Compound & Space group & System & Method & Result & experimental value \\
\hline
tantalum(IV) sulfide & R-3m & - & PBE+D3(BJ) & unit cell dimension a 3.329 Å; unit cell dimension c 17.83 Å; volumetric mass density 7.133 g/cm3; average nearest-neighbor distance ⟨dNN⟩ 2.467 Å; average interlayer spacing 5.943 Å & TaS2 (trigonal): density 7.1 g/cm³ (powder, pyknometric) \\
TlBi2 & P6/mmm & Ge substituting for Tl, 1 in 12 & DFT-PBE & unit cell dimension a 5.740 Å; unit cell dimension c 3.388 Å; mean dopant-site bond length (CN = 14) 3.700 Å; relative change in volume per atom -0.132 % & - \\
TaMoSe2Te2 & P3m1 & bismuth on the tellurium site (BiTe) (next to 3 Mo), under +1.2% of biaxial strain in the (0001) plane, 12.5% Bi & rev-vdW-DF2 & unit cell dimension a 3.531 Å; unit cell dimension c 13.31 Å; mean dopant-site bond length (CN = 3) 2.892 Å; relative change in volume per atom -0.982 % & - \\
hexagonal titanium diboride & - & - & DFT-PBE & unit cell dimension a 3.033 Å; unit cell dimension c 3.225 Å; volumetric mass density 4.492 g/cm3; average nearest-neighbor distance ⟨dNN⟩ 1.961 Å; avg. distance from Ti to its 12 NNs 2.380 Å & a = 3.03 Å, density 4.5 g/cm³ (pore-free) \\
SnGe2SiO8 & C2/m & Al substituting for Sn, 1 in 4 & DFT-r2SCAN & unit cell dimension a 8.768 Å; length of lattice vector b 5.802 Å; unit cell dimension c 4.437 Å; mean dopant-site bond length (CN = 6) 1.910 Å; relative change in volume per atom -1.748 % & - \\
Bi2InSbTe6 & - & 2D sheet & DFT-PBE & unit cell dimension a 4.367 Å; length of lattice vector b 7.537 Å; vertical distance between the top and bottom atoms 7.462 Å & - \\
BiSb2Te3 & P3m1 & Cl substituting for Te (site 2 of 6), 1 in 18 & PBE+D3(BJ) & unit cell dimension a 4.357 Å; unit cell dimension c 23.24 Å; mean dopant-site bond length (CN = 3) 2.975 Å; relative change in volume per atom -0.059 % & - \\
zincblende beryllium telluride & - & selenium on the tellurium site (SeTe), 1 in 16 & DFT-r2SCAN & unit cell dimension a 5.632 Å; mean dopant-site bond length (CN = 4) 2.293 Å; relative change in volume per atom -1.588 % & - \\
Ti3Ta2Si3 & Ama2 & scandium on the tantalum site (ScTa) (15-fold site), 25% Sc & DFT-r2SCAN & unit cell dimension a 5.208 Å; length of lattice vector b 7.561 Å; unit cell dimension c 12.97 Å; mean dopant-site bond length (CN = 15) 3.058 Å; relative change in volume per atom 2.083 % & - \\
cesium lead tribromide & Pnma & - & DFT (LDA) & unit cell dimension a 9.436 Å; length of lattice vector b 4.476 Å; unit cell dimension c 16.24 Å; volumetric mass density 5.615 g/cm3; average nearest-neighbor distance ⟨dNN⟩ 3.047 Å; shortest interatomic contact 2.834 Å & a = 5.874 Å (perovskite, on the paper's own axes), density 4.86 g/cm³ (orthorhombic) \\
tungsten mononitride & P63mc & - & DFT-PBE & unit cell dimension a 2.916 Å; unit cell dimension c 6.454 Å; volumetric mass density 13.83 g/cm3; average nearest-neighbor distance ⟨dNN⟩ 2.004 Å; shortest interatomic contact 2.004 Å & WN (phase not stated): density 15940 kg/m³ \\
ordered In0.5Al0.5P0.5Sb0.5 & R3m & - & DFT-r2SCAN & unit cell dimension a 4.277 Å; unit cell dimension c 20.82 Å & - \\
corundum-type In2O3 & R-3c & Si substituting for In, 1 in 12 & DFT-r2SCAN & unit cell dimension a 5.464 Å; unit cell dimension c 14.48 Å; mean dopant-site bond length (CN = 6) 1.865 Å; relative change in volume per atom -2.663 % & - \\
Hf & Cmcm & Zr substituting for Hf, under +0.75% of biaxial strain in the (10-10) plane, 12.5% Zr & DFT-PBEsol & unit cell dimension a 3.180 Å; length of lattice vector b 5.450 Å; unit cell dimension c 5.027 Å; mean dopant-site bond length (CN = 12) 3.137 Å; relative change in volume per atom 0.197 % & - \\
ordered Cd0.5Zn0.5Se0.5Te0.5 & R3m & indium on the zinc site (InZn), 1 in 7 & DFT-r2SCAN & unit cell dimension a 4.363 Å; unit cell dimension c 21.46 Å; mean dopant-site bond length (CN = 4) 2.841 Å; relative change in volume per atom 2.778 % & - \\
PbSb4Te7 & P-3m1 & Sn substituting for Sb (site 1 of 2), 8.33% Sn & rVV10 & unit cell dimension a 4.425 Å; unit cell dimension c 24.27 Å; mean dopant-site bond length (CN = 6) 3.190 Å; relative change in volume per atom -0.173 % & - \\
Sc2GaN3 & P-3m1 & silicon on the gallium site (SiGa), 1 in 4 & DFT-PBEsol & unit cell dimension a 3.092 Å; unit cell dimension c 7.515 Å; mean dopant-site bond length (CN = 6) 2.017 Å; relative change in volume per atom -2.117 % & - \\
ordered W0.6Mo0.4Si2 & C2/m & aluminum on the silicon site (AlSi) (site 3 of 5), 10% Al & DFT-PBEsol & unit cell dimension a 8.529 Å; length of lattice vector b 3.196 Å; unit cell dimension c 15.06 Å; mean dopant-site bond length (CN = 10) 2.643 Å; relative change in volume per atom 1.145 % & - \\
ordered Mg0.6Zn0.4O & R-3m & indium on the magnesium site (InMg) (site 2 of 2), 1 in 12 & DFT-PBE & unit cell dimension a 3.069 Å; unit cell dimension c 37.49 Å; mean dopant-site bond length (CN = 6) 2.205 Å; relative change in volume per atom 3.653 % & - \\
B3 magnesium sulphide & - & - & DFT-PBE & unit cell dimension a 5.692 Å; volumetric mass density 2.030 g/cm3; average nearest-neighbor distance ⟨dNN⟩ 2.465 Å; avg. distance from Mg to its 4 NNs 2.465 Å & a = 5.62 Å (zincblende); MgS (cubic, Fm-3m): density 2.68 g/cm³ (theoretical density) \\
ordered In0.25Ga0.75Se0.75S0.25 & P3m1 & tin on the indium site (SnIn), 1 in 4 & PBE+D3(BJ) & unit cell dimension a 3.787 Å; unit cell dimension c 15.97 Å; mean dopant-site bond length (CN = 4) 2.645 Å; relative change in volume per atom -0.420 % & - \\
nisbite (nickel diantimonide) & - & - & DFT-PBE & unit cell dimension a 5.234 Å; length of lattice vector b 6.365 Å; unit cell dimension c 3.888 Å; volumetric mass density 7.748 g/cm3; average nearest-neighbor distance ⟨dNN⟩ 2.555 Å; shortest interatomic contact 2.555 Å & a = 5.17, b = 6.31, c = 3.83 Å (on the paper's own axes), density 7.984 g/cm³ (marcasite, 298 K) \\
Y2Sc2AlN5 & Cm & lead on the scandium site (PbSc) (site 1 of 2), 25% Pb & DFT-PBE & unit cell dimension a 11.04 Å; length of lattice vector b 3.402 Å; unit cell dimension c 8.174 Å; mean dopant-site bond length (CN = 6) 2.554 Å; relative change in volume per atom 6.215 % & - \\
PtPdSe4 & P2/m & phosphorus on the selenium site (PSe) (next to 1 Pd and 2 Pt), 1 in 16 & PBE+D3(BJ) & unit cell dimension a 4.711 Å; length of lattice vector b 3.752 Å; unit cell dimension c 6.545 Å; mean dopant-site bond length (CN = 3) 2.461 Å; relative change in volume per atom -1.456 % & - \\